According to r2SCAN, tetragonal YAgS2 in I4_1md, tetragonal has a V/N of 22.0 Å³/atom.
At the r2SCAN level, tetragonal MgHfBi in P4/nmm, tetragonal shows a V/N of 24.1 Å³/atom.
According to r2SCAN, monoclinic BeGa2O4 in P2_1/m, monoclinic has a V/N of 11.2 Å³/atom.
At the r2SCAN+rVV10 level, monoclinic LiY3SiSe6S in P2_1, monoclinic shows a V/N of 22.4 Å³/atom.
At the r2SCAN+rVV10 level, rhombohedral Na4CaBi2 in R-3m, rhombohedral shows a V/N of 29.6 Å³/atom.
At the r2SCAN+rVV10 level, orthorhombic SbTeI in Pnma, orthorhombic shows a V/N of 35.5 Å³/atom. Experiment gives SbTeI (C2/m) a volume of 34.63 Å³/atom (diffraction).
According to PBEsol, tetragonal BaRuHgGe in P4/nmm, tetragonal has a V/N of 25.7 Å³/atom.
At the r2SCAN level, tetragonal SnF2 in P42_12, tetragonal shows a V/N of 20.9 Å³/atom. In the lab, SnF2 (P212121) shows a volume of 18.11 Å³/atom (diffraction).
According to PBE, tetragonal Zr3Ru in P4/mmm, tetragonal has a V/N of 20.2 Å³/atom.
According to HSE06, cubic Rb2TlSbBr6 in Fm-3m, cubic has a V/N of 41.9 Å³/atom.
According to PBE, trigonal Ba2LaP2 in P-3m1, trigonal has a V/N of 39.9 Å³/atom.
At the r2SCAN level, tetragonal Sr2RuH5 in I4mm, tetragonal shows a V/N of 13.7 Å³/atom.
At the r2SCAN level, CaAl3B in I4mm shows a V/N of 16.5 Å³/atom.
According to r2SCAN, Sr7W4O19 in C2/m has a V/N of 13.2 Å³/atom.
At the r2SCAN+rVV10 level, NaTlO in R-3m shows a V/N of 18.3 Å³/atom.
At the r2SCAN level, La3ZrSb2 in P-4m2 shows a V/N of 31.1 Å³/atom.
According to r2SCAN, ScGe2 in Cmcm has a V/N of 18.4 Å³/atom.
According to PBEsol, orthorhombic SrTl5 in Cmmm, orthorhombic has a V/N of 28.8 Å³/atom.
At the r2SCAN level, Ra2Rh5B4 in Fmmm shows a V/N of 15.6 Å³/atom.
At the r2SCAN level, trigonal CaMg2Sb2 in P-3m1, trigonal shows a V/N of 28.5 Å³/atom. Measurements on it find a volume of 28.51 Å³/atom (diffraction).
At the LDA level, rhombohedral Ca2MgWO6 in R3, rhombohedral shows a V/N of 11.2 Å³/atom. Experimentally, Ca2MgWO6 (P21/c) has a volume of 11.60 Å³/atom (293 K, diffraction).
At the PBE level, rhombohedral Tc4Fe2AlGe in R-3m, rhombohedral shows a V/N of 13.6 Å³/atom.
According to r2SCAN+rVV10, tetragonal Ca5BiSb2 in I4/mcm, tetragonal has a V/N of 30.7 Å³/atom.
According to r2SCAN, cubic MgMo2Pt in F-43m, cubic has a V/N of 15.6 Å³/atom.
According to r2SCAN, BaAgO3 in Pm-3m has a V/N of 14.0 Å³/atom.
At the r2SCAN level, tetragonal Li5Si3B5O16 in P-4, tetragonal shows a V/N of 8.8 Å³/atom.
According to r2SCAN, tetragonal Nb5Au2Cd in P4/mmm, tetragonal has a V/N of 18.2 Å³/atom.
According to PBE, orthorhombic Zr3Ga in Pnma, orthorhombic has a V/N of 21.7 Å³/atom.
At the r2SCAN+rVV10 level, trigonal Cs2TeBr6 in P-3m1, trigonal shows a V/N of 35.7 Å³/atom. Experiment gives Cs2TeBr6 (Fm-3m) a volume of 35.71 Å³/atom (diffraction).
At the r2SCAN level, orthorhombic TaNiP2 in Pnma, orthorhombic shows a V/N of 14.0 Å³/atom.
According to r2SCAN, trigonal Ac3Ir in P-3m1, trigonal has a V/N of 40.8 Å³/atom.
According to r2SCAN, trigonal LiTlMg2Te3 in P3m1, trigonal has a V/N of 32.1 Å³/atom.